| compound | symmetry | functional | remark | result | experiment |
|---|---|---|---|---|---|
| Ti$_9$MoN$_{10}$ | P4/m, #83 | r²SCAN | - | atomic volume 9.5 Å³/atom | - |
| Cu(NO$_3$)$_2$ | Pmn2$_1$, #31 | r2SCAN+U | - | bulk modulus K 17 GPa | - |
| Li$_2$Sr$_2$Mg$_2$SiTe$_3$ | P$\bar{3}$m1, #164 | r²SCAN | - | formation energy per atom -1.19 eV atom⁻¹ | - |
| CaScMg7Sn | Amm2 | r²SCAN | the magnetic order is undecided | largest atomic magnetic moment 0.41 Bohr magnetons; saturation magnetic polarisation J$_s$ 0.00 T; Fermi-level spin polarization magnitude 0.00 %; min(E$_{non}$-FM) − E$_{FM}$ 0.0 meV per magnetic atom | - |
| Li$_2$NiTeO$_6$ | P$\bar{3}$1c, #163 | r2SCAN+rVV10 | - | formation energy per atom -1.56 eV atom⁻¹ | - |
| Hf15Ga5Sn4 | Cmcm | r²SCAN | - | net magnetization 0.00 μ_B/atom | - |
| LuCoAl | Pnma, #62 | PBEsol | - | bulk modulus K 108 GPa | - |
| BaHgSe$_2$ | Cmc2$_1$, #36 | r2SCAN+rVV10 | - | atomic volume 30.4 Å³/atom | BaHgSe2 (Pmc21): volume = 30.76 Å³/atom (153 K, diffraction) |